Compound; Space group; System; observed; Functional; Remark; Result
Bi4S3O4; Amm2; -; -; SevenNet-l3i5 (machine-learned potential); -; "shear modulus (VRH average) 22.69 GPa; Hill-averaged Young's modulus 61.81 GPa; ν (Hill average) 0.362; isotropic aggregate V_P 3.625 km s⁻¹; v_t (polycrystal) 1.687 km s⁻¹; Θ_D (elastic) 212.5 K"
Sc4Bi2AsTe; Cmmm, orthorhombic; -; -; PBEsol; -; formation energy per atom -1.02 eV atom⁻¹
HgCd3S2Te2; P3m1, trigonal; -; -; HSE06; -; formation energy per atom -0.54 eV atom⁻¹
TiTa2Al2; P4/mbm, tetragonal; -; -; PBEsol; -; formation energy per atom -0.18 eV atom⁻¹
AuNiSb; F-43m; -; -; PBEsol; -; Θ_D (elastic) 179.9 K
SnO2 (tin dioxide); C2/m, monoclinic; -; SnO2 (P42/mnm): thermal conductivity 0.302 W/(cm K) (ceramic, 310.5 K, 98 wt% SnO2, bulk density 6.56 g/cm3); PET-MAD-S 1.6 (machine-learned potential); -; "average κ_L at room temperature 27.75 W/(m·K); orientation-averaged phonon thermal conductivity at room temperature for isotopically pure material 28.93 W/(m·K)"
KAg2AsCl6; R-3, rhombohedral; -; -; LDA; doubtful; directional harmonic mean hole mass ⟨1/m_h*⟩⁻¹ 2.811 m₀
Mg4ZnCdO6; C2/m, monoclinic; -; -; PBEsol; -; static k value 16.6
In4Al3Sb7; R3m; -; -; SOGGA11; -; volume per atom 32.9 Å³/atom
Mg2AgInTe4; I-42m, tetragonal; -; -; LMBJ; -; theoretical direct band gap 1.926 eV
Al2WO6; P-31m, trigonal; -3.6% equibiaxial strain in (0001), other strain components zero; -; r2SCAN+D3(BJ)-ATM; without LO-TO splitting; top zone-centre optical mode 968 cm^-1
Sr2Cu3Sn; R-3m, rhombohedral; -; -; PBEsol; without LO-TO splitting; top zone-centre optical mode 169 cm^-1
Ca2NF; I41/amd; -; -; LDA; -; formation energy per atom -2.34 eV atom⁻¹
YGa3; Pm-3m; -; -; optB88-vdW; -; "density of states N(E) averaged over approximately E_F ± 0.2 eV 0.422 states/eV per atom; Fermi velocity averaged over the Fermi surface 7.304 10⁵ m/s"
CaLuS2; P4/mmm, tetragonal; -; -; LAK; -; volume per atom 21.2 Å³/atom
Zn3CdO4; Pm-3m, cubic; -; -; vdW-DF3-opt2; -; volume per atom 10.9 Å³/atom
Cd3Zn2STe4; Cm; -3.6% biaxial strain in the (010) plane; -; r2SCAN; -; "strain energy E_s 20.33 meV/atom; avg. in-plane stress (+ = tension) -2.985 GPa"
InTaO4 (indium tantalate); I4_1/a, tetragonal; -; InTaO4 (P2/c): highest zone-centre phonon 829 cm⁻¹ (powder, Raman scattering); MACE-MPA-0+D3(BJ) (machine-learned potential); without LO-TO splitting; top zone-centre optical mode 766 cm^-1
CoAsS (cobalt sulfarsenide); Pmn2_1, orthorhombic; -; CoAsS (cobaltite, Pca21): band gap 0.5 eV; HSE06; -; theoretical energy gap 0.84 eV
AgAcPH; P4/nmm, tetragonal; -; -; r2SCAN; -; "cell length a 4.202 angstrom; lattice constant c 8.656 angstrom; ρ_calc 7.973 g/cm³; average nearest-neighbour interatomic distance 2.650 angstrom; shortest H–neighbor distance in the first coordination shell 2.592 angstrom; longest H–X distance (X = first-shell neighbor) 2.592 angstrom"
SrCa3Te2S2; Cmmm; -1.5% biaxial strain in the (001) plane; -; PET-MAD-S 1.6 (machine-learned potential); -; "strain energy E_s 3.812 meV/atom; avg. in-plane stress (+ = tension) -1.455 GPa"
Si5C; P3m1, trigonal; (0001) in-plane biaxial strain of -0.8%; -; Tersoff (force field); without LO-TO splitting; top zone-centre optical mode 841 cm^-1
CaPtGeSi2; I4mm, tetragonal; -; -; r2SCAN; -; "ρ_calc 6.586 g/cm³; average nearest-neighbour interatomic distance 2.568 angstrom; cell length a 4.285 angstrom; lattice constant c 9.993 angstrom; avg. NN distance at the Pt site (5 neighbors) 2.411 angstrom"
Ni3C; R-3c; -; -; PET-OMAD-S (machine-learned potential); -; lowest Γ-point phonon frequency excluding acoustic modes (imaginary reported as negative) 140.5 cm^-1